Calculated properties

* rhodium palladium arsenide (RhPdAs) (space group P4/nmm, tetragonal), (100) slab, 3.9 Å slab: HSE06 (remark: doubtful: it includes the strain energy of another functional's geometry) surface energy γ 1.30 J m-2
* lanthanum copper oxide (LaCu3O4) (space group Pm-3n, cubic), Ag on the Cu site (AgCu), 1-in-12 replacement: PBEsol electronic density of states near the Fermi level (within about 0.4 eV) 0.381 states/eV per atom
* Ga2S2Te (space group I4_1md, tetragonal), Ag on the Ga site (AgGa), 1-in-12 replacement: HSE06 calculated highest occupied to lowest unoccupied eigenvalue gap 1.332 eV
* magnesium tin lead selenide (MgSnPb3Se5) (space group Cm, monoclinic): PBEsol formation enthalpy -0.64 eV atom⁻¹
* Ta2BP (space group P6_3/mmc, hexagonal): vdW-DF2 electronic density of states near the Fermi level (within about 0.2 eV) 0.224 states/eV per atom
* V-Ir-Ni compound VIr8Ni2 (space group P-1, triclinic), Cu on the Ir site (Cu(Ir)) (site 4 of 4), 1-in-24 replacement: r2SCAN substitution energy E_sub 0.53 eV
* Nb-W-Mo compound NbW4Mo2 (space group Fmm2, orthorhombic), (010) slab, 8.9 Å slab: PBEsol surface energy γ 3.28 J m-2
* SrTe2 (space group Pnma), neutral Te vacancy (8-fold site), 24-atom cell, Sr-rich: LDA (remark: doubtful: it includes the strain energy of another functional's geometry) formation enthalpy -0.55 eV
* Mg-Nb-Zn compound MgNbZn2 (space group P4/mmm, tetragonal): PBEsol mean atomic volume 16.0 A^3/atom
* KH2PO4 (space group Fdd2, orthorhombic), Ge on the P site (GeP), 1-in-4 replacement: r2SCAN net magnetic moment of the simulation cell (spin only) 1 μ_B, largest single-site spin moment (m_max) 0.377 μ_B
* magnesium titanium nickel antimonide (MgTiNi2Sb2) (space group I-42d, tetragonal), Te on the Sb site (TeSb), 6.25% Te doping: r2SCAN calculated maximum bandgap in the neighbourhood of the Fermi energy 0.417 eV, calculated highest occupied to lowest unoccupied eigenvalue gap 0.000 eV [observed: undoped MgTiNi2Sb2 (alloy, F-43m): band gap = 0.22 eV (thermal activation of electrical conductivity)]
* potassium indium phosphide (K3InP2) (space group Ibam, orthorhombic), Ga on the In site (GaIn), 8.33% Ga doping: HSE06 lattice constant a 7.719 Å, lattice constant b 14.45 Å, c-axis length 6.800 Å, ⟨d⟩ from the doped site to its 4 NNs 2.487 Å, relative change in mean atomic volume -0.566 %
* SrPdP (space group P213), (001) surface, 9.5 Å film: PET-OMat-S (machine-learned potential) surface energy γ 0.82 J m-2
* WSSe (space group Pm, monoclinic), 2D sheet, 1 monolayer: GLLB-SC m_e* 0.34 m₀
* Ti-Co-In compound Ti2CoIn (space group C2/m, monoclinic), (100) slab, 12.3 Å slab: HSE06 (remark: doubtful: it includes the strain energy of another functional's geometry) surface energy γ 1.74 J m-2
* In4Ga4As3Sb5 (space group Pmm2): HISS calculated maximum bandgap in the neighbourhood of the Fermi energy 0.416 eV, calculated highest occupied to lowest unoccupied eigenvalue gap 0.416 eV
* vanadium chloride (VCl3) (space group P-31m, trigonal), 2D sheet, thickness of 2 layers: rVV10 electronic density of states near the Fermi level (within about 0.2 eV) 0.954 states/eV per atom, spin polarization near the Fermi level 100 %, largest single-site spin moment (m_max) 1.790 μ_B
* TiPt3S3TeSe4 (space group Cm): rev-vdW-DF2 electronic density of states near the Fermi level (within about 0.4 eV) 0.259 states/eV per atom, energy relative to the composition-weighted average of TiPt3S3Se5 and TiPt3S3Te5 in their Cm forms 3.702 meV per atom
* Pt-Ag compound PtAg2 (space group P-3m1, trigonal): HSE06 (remark: doubtful: it includes the strain energy of another functional's geometry) formation enthalpy -0.05 eV atom⁻¹
* sodium chromium fluoride (Na2CrF4) (space group P2_1/c, monoclinic): MACE-MPA-0 (machine-learned potential) mean atomic volume 13.8 A^3/atom [observed: volume = 12.92 Å³/atom (diffraction)]
* SrCaNH (space group Imma): vdW-DF3-opt2 energy relative to the composition-weighted average of Sr2NH and Ca2NH in their Fd-3m forms 21.62 meV per atom
* Ag6ZnSn2 (space group Immm), (110) surface, 5.7 Å film: PBEsol (remark: doubtful) electronic density of states near the Fermi level (within about 0.2 eV) 0.377 states/eV per atom
* tantalum tungsten nitride (TaWN) (space group P4/nmm, tetragonal), (100) slab, 7.7 Å slab: HSE12s calculated energy gap 0.00 eV
* Y2Cr2CSi2 (space group C2/m), (100) surface, 4.3 Å film: optPBE-vdW (remark: doubtful: it includes the strain energy of another functional's geometry) surface energy γ 2.36 J m-2
* titanium niobium oxide (TiNbO4) (space group Cm, monoclinic), N on the O site (NO) (site 7 of 9), 8.33% N doping: r2SCAN (remark: doubtful: the result may have an error that comes from the set-up or the analysis) electronic density of states near the Fermi level (within about 0.4 eV) 0.487 states/eV per atom
* Y-Ir compound Y5Ir3 (space group P6_3/mcm, hexagonal), Hf on the Y site (HfY) (14-fold site), 1-in-20 replacement: LDA (remark: doubtful: it includes the strain energy of another functional's geometry) substitution energy E_sub -0.05 eV
* Hf-Zr-Rh compound Hf2ZrRh (space group P4/mmm, tetragonal), neutral interstitial Zr (Zr(i)), supercell of 32 atoms: r²SCAN+SOC electronic density of states near the Fermi level (within about 0.4 eV) 0.897 states/eV per atom
* manganese platinum oxide (MnPt3O8) (space group R-3m, rhombohedral), 2D sheet, thickness of 2 layers: GAM (remark: not the ground state) calculated energy gap 1.10 eV
* In4N2PAs (space group P3m1, trigonal), neutral In vacancy (VIn) (next to 4 N), 32-atom simulation cell, with respect to the elemental phases: r2SCAN formation enthalpy 4.63 eV
* Ca-Pt-Ga compound CaPtGa (space group P-6m2, hexagonal), (11-20) slab, 10.7 Å slab: HISS workfunction 3.63 eV
* Ir-Rh-Co compound Ir8Rh2Co (space group C2/m, monoclinic), (001) slab, 11.6 Å slab: r²SCAN-L calculated energy gap 0.00 eV
* LuSeO3F(010) slab (space group P2_1/m, monoclinic), 6.9 Å slab: HISS ionization energy 8.10 eV